First-principles data

Task: estimate the PBE0@PBE result for a free-standing 2D crystal of HfSSe [P3m1] (1-layer) (remark: doubtful: the k-mesh, or the interpolation on it, may be too coarse).
Answer: theoretical smallest direct gap 3.276 eV

Task: estimate the HSE03 result for chalcopyrite copper aluminum diselenide [I4̄2d].
Answer: theoretical smallest direct gap 2.060 eV
As measured, it has a band gap of 2.5 eV (optical absorption and thermoreflectance).